{"formula": "hexagonal CoMg", "sg": "P-6m2", "xc": "MACE-MPA-0 (machine-learned potential)", "formation energy [eV per atom]": 0.29}
{"formula": "trigonal SnReSTe3", "sg": "P3m1", "case": "at 2 gigapascals", "xc": "r2SCAN+D3(BJ)", "volume [Å³ per atom]": 24.8}
{"formula": "orthorhombic In2GaSb3", "sg": "Imm2", "xc": "DFT (PBEsol)", "remark": "without LO-TO splitting", "highest zone-center phonon [cm⁻¹]": 204}
{"formula": "monoclinic ordered Sc0.8In0.2N", "sg": "C2/m", "case": "ε_[001] = +0.8%, uniaxial", "xc": "PET-OMat-S+D3(BJ) (machine-learned potential)", "volume [Å³ per atom]": 11.6}
{"formula": "triclinic YTaBr7F", "sg": "P1", "xc": "SevenNet-l3i5+D3(BJ) (machine-learned potential)", "remark": "without LO-TO splitting", "highest zone-center phonon [cm⁻¹]": 439}
{"formula": "K3As", "sg": "P63/mmc", "case": "on the lattice of K3P", "xc": "DFT (PBEsol)", "mean distance to the nearest neighbour [Å]": 3.277, "mean distance from the As site to its 11 nearest neighbours [Å]": 3.486}
{"formula": "monoclinic BeCd2HgTe4", "sg": "Pm", "xc": "SCAN", "remark": "doubtful: it includes the strain energy of another functional's geometry", "formation energy [eV per atom]": -0.35}
{"formula": "monoclinic Sr2Zr2Ir4Ga", "sg": "C2/m", "xc": "DFT (PBE)", "formation energy [eV per atom]": -0.47}
{"formula": "hexagonal ordered W0.5Mo0.5C", "sg": "P6_3/mmc", "case": "(0001) in-plane biaxial strain of +0.75%", "xc": "DFT (PBEsol)", "strain normal to the (0001) plane [%]": -0.331}
{"formula": "rhombohedral ordered ZnS0.6Se0.4", "sg": "R3m", "case": "ε_[1-100] = -1.2%, uniaxial", "xc": "DFT (LDA)", "hole mass (harmonic mean over directions) [m_e]": 0.343, "energy relative to the unstrained cell [meV/atom]": 0.910, "uniaxial stress, positive in tension [GPa]": -1.089}
{"formula": "tetragonal LuIn2Ga", "sg": "P4/mmm", "case": "ε_[100] = +1.6%, uniaxial", "xc": "PBE+D3(BJ)", "density of states within about 0.2 eV of the Fermi level [states/eV per atom]": 0.398, "mean Fermi velocity [10⁵ m/s]": 7.439, "uniaxial stress, positive in tension [GPa]": 1.388}
{"formula": "YGaInN3", "sg": "Cm", "xc": "PET-OMAD-S (machine-learned potential)", "formation energy [eV per atom]": -0.70}
{"formula": "CoAgGe2", "sg": "Pmn21", "case": "at 4.5 GPa", "xc": "DFT (PBEsol)", "density of states within about 0.2 eV of the Fermi level [states/eV per atom]": 0.379}
{"formula": "InN", "sg": "F-43m", "experiment": "InN (P63mc): volume 15.39 Å³/atom (diffraction)", "xc": "PW91", "volume [Å³ per atom]": 15.9}
{"formula": "orthorhombic SnMgO2", "sg": "Cmc2_1", "case": "at 1 gigapascals", "xc": "rev-vdW-DF2", "calculated band gap [eV]": 1.25}
{"formula": "tetragonal CeFeCoP2", "sg": "I-4m2", "xc": "PET-OMat-S (machine-learned potential)", "formation energy [eV per atom]": -1.01}